| formula | space group | system | theory | remark | result | observed |
|---|---|---|---|---|---|---|
| Ca2Fe2O5 | Pnma | - | r2SCAN+rVV10 | - | lattice constant a 5.403 Å; lattice constant b 14.642 Å; lattice constant c 5.560 Å | a = 5.426, c = 5.597 Å (powder, 295 K, X-ray Rietveld refinement, on the paper's own axes) |
| mullite-type Bi2Fe4O9 | - | - | B3LYP | - | energy of formation -1.6 eV per atom | - |
| strontium dinitrate | Pa-3 | - | LAK | - | energy of formation -1.2 eV per atom | formation enthalpy = -978.2 kJ/mol, or -1.126 eV/atom (298 K) |
| BaEr2ZnO5 | Pnma | - | r2SCAN0 | of the electrons alone, at long wavelengths | refractive index 1.95; birefringence 0.0125 | - |
| Ba3NiSb2O9 | P63mc | on the r2SCAN structure | PBEsol+U | on the structure from r²SCAN | electronic permittivity 4.79 | - |
| Mn3Ta2O8 | I41/a | - | r2SCAN+U | - | energy of formation -2.7 eV per atom | - |
| wurtzite cadmium(II) selenide | P63mc | - | r2SCAN0 | the highest of several in any direction | LO phonon at Γ 211 cm⁻¹ | zone-centre LO phonon = 210 cm⁻¹ (bulk, Raman) |
| CeRu4P12 | Im-3 | - | LDA | - | spin moment of Ce 0.00 μB | - |
| chalcopyrite zinc silicon diarsenide | - | - | BLYP | - | energy of formation -0.2 eV per atom | formation enthalpy = -92.9 kJ/mol |
| columbite nickel(II) niobate | - | - | HSEsol | - | lattice constant a 13.941 Å; lattice constant b 5.630 Å; lattice constant c 4.970 Å | a = 14.032, b = 5.687, c = 5.033 Å (diffraction, on the paper's own axes) |
| orthorhombic YFO | Pnma | - | r2SCAN0 | - | energy of formation -3.0 eV per atom | - |
| double perovskite Ca2InNbO6 | - | - | PBE0 | - | energy of formation -2.7 eV per atom | - |
| neodymium aluminum oxide | R-3c | - | PBE+D3 | - | lattice constant a 5.347 Å; lattice constant c 12.919 Å | a = 5.321, c = 12.916 Å (powder XRD) |
| perovskite erbium ferrite | - | - | PBEsol | - | electronic permittivity 16.1 | - |
| full-Heusler Ru2TiSi | - | - | PBE | - | volume 13 Å³ per atom | - |
| wurtzite cadmium(II) sulfide | P63mc | cell and ions relaxed in r2SCAN+rVV10 | r2SCAN+rVV10 with independent particles and G0W0's gap, where absorption reaches 1 per μm | - | theoretical optical gap 2.51 eV | band gap = 2.42 eV (bulk) |
| rutile ruthenium oxide | - | - | HSE06+D3 | - | highest phonon at Γ with LO-TO splitting 810 cm⁻¹ | - |
| Ta4AlC3 | P63/mmc | - | vdW-DF-cx | the same as without the splitting, since it is a metal in vdW-DF-cx | highest phonon at Γ with LO-TO splitting 722 cm⁻¹ | - |
| iseite (Mn2Mo3O8) | - | - | PBE | - | lattice constant a 5.822 Å; lattice constant c 10.261 Å | a = 5.799, c = 10.268 Å (diffraction) |
| ScAg2 | I4/mmm | - | RPBE | - | energy of formation -0.3 eV per atom | - |
| barium yttrium tantalate | Fm-3m | cell and ions relaxed in r2SCAN+rVV10 | r²SCAN | - | electronic permittivity 4.26 | - |
| K2EuGeSe5 | P21/c | - | HSE06+D3 | - | volume 27 Å³ per atom | volume = 29.22 Å³/atom (167 K, diffraction) |
| SbF3 | Ama2 | - | RPBE | - | energy of formation -2.3 eV per atom | formation enthalpy = -915.5 kJ/mol (orthorhombic, 298 K) |
| beta-ruthenium tetraphosphide | - | - | r²SCAN | - | energy of formation -0.5 eV per atom | - |
| Ca(OH)2 | P-3m1 | - | LAK | - | energy of formation -2.1 eV per atom | formation enthalpy = -235.8 kcal/mol (portlandite, 298 K) |
| zircon-type dysprosium orthovanadate | - | - | vdW-DF2 | - | lattice constant a 7.273 Å; lattice constant c 6.441 Å | a = 7.143, c = 6.313 Å (diffraction) |
| α-Al2O3 | R-3c | - | vdW-DF2 | - | energy of formation -3.4 eV per atom | formation enthalpy = -399.09 kcal/mol, or -3.4612 eV/atom (corundum (α), 298 K) |
| ScAu2 | I4/mmm | - | BEEF-vdW | - | energy of formation -0.8 eV per atom | formation enthalpy = -250.2 kJ/mol (high-temperature direct synthesis calorimetry) |
| Ag7PbP3S12 | P21/c | - | r2SCANh | - | theoretical band gap 2.7 eV | Ag7PbP3S12 (monoclinic): band gap = 2.09 eV |
| Heusler Ni2MnSn | Fm-3m | - | r2SCAN+D4 | - | volume 14 Å³ per atom | volume = 13.91 Å³/atom (diffraction) |
| zinc dibromide | I41/acd | - | BEEF-vdW | - | theoretical band gap 3.3 eV | - |
| Cs2In2(Te4O10)(TeO3)2 | P-1 | - | revTPSS | - | energy of formation -1.3 eV per atom | - |